First-principles data

According to hybrid DFT (HSE06), the (101̄0) PoY surface (space group Fm3̄m) (7.6 Å slab) has a density of states within about 0.2 eV of the Fermi level of 0.466 states/eV per atom. According to optB88-vdW, the (100) AgGa₂Pt₂ surface (space group P4/mbm) (11.1 Å slab) (remark: doubtful: it includes the strain energy of another functional's geometry) has a surface energy of 1.44 J/m2. According to MACE-MPA-0 (machine-learned potential), La₂MgO₆Si (space group I4/m) has an energy of formation of -3.30 eV/atom. At the HSE06+D3(BJ) level, HfNb2Se6 (space group C2/m) shows a density of states within about 0.2 eV of the Fermi level of 0.404 states/eV per atom. According to DFT (PBEsol), the neutral point defect Mg_Pt (next to 4 Mg and 8 Pt) in MgPt₂ (space group I4₁/amd) (Mg-rich limit, 24-atom supercell) has a defect formation energy of -1.53 eV. According to DFT (PBEsol), a (0001) film of Bi₃Mn₂ (about 9 Å thick, with chromium in place of the outermost manganese) has a work function of 3.68 eV. At the DFT (r2SCAN) level, the (112̄0) K₆O₂Se surface (space group P3̄1m) (6.9 Å slab) shows a surface energy of 0.25 J/m2. At the hybrid DFT (HSE06) level, wurtzite InP (space group P63mc) shows a computed widest gap near the Fermi level of 1.449 eV and a computed gap between filled and empty levels of 1.449 eV. Experiment gives InP (P63mc) a band gap of 1.42 eV (nanostructure, 300 K, photoluminescence). According to HISS, Pt5Ag (space group P4/mmm) has a density of states within about 0.4 eV of the Fermi level of 0.806 states/eV per atom. According to DFT (r2SCAN), the (111) surface of YbTl3 (space group Pm-3m) (10.9 Å film) (remark: 4f levels left out) has a computed band gap of 0.00 eV. According to DFT (r2SCAN), IrNi₈Ta₂ (space group C2/m) has a density of 12.86 g/cm³, a mean distance to the nearest neighbour of 2.495 Å and a mean distance from Ir to its 12 nearest neighbours of 2.604 Å. At the OFR2 level, Sb substituting for Mn in MnAl12 (space group Im-3) (1 in 4) (remark: doubtful: it includes the strain energy of another functional's geometry) shows a substitution energy of 4.56 eV. According to DFT (r2SCAN), the (010) GaLa₂NiSi₂ surface (space group Imm2) (6.3 Å slab) has a computed band gap of 0.00 eV. According to DFT (r2SCAN), Ca₂Pt₄Sn₃Zn (space group C222) has a density of states within about 0.4 eV of the Fermi level of 0.466 states/eV per atom. At the PET-OMat-S (machine-learned potential) level, the (110) surface of TaCo8 (space group I4/mmm) (10.6 Å film) shows a surface energy of 2.59 J/m2. At the DFT (r2SCAN) level, P substituting for B in MoB3 (space group R-3m) (1 in 24) shows a lattice constant a of 5.253 Å, a lattice constant c of 9.440 Å, a mean distance from the doped site to its 3 nearest neighbours of 1.883 Å and a change in volume per atom of 2.673 %.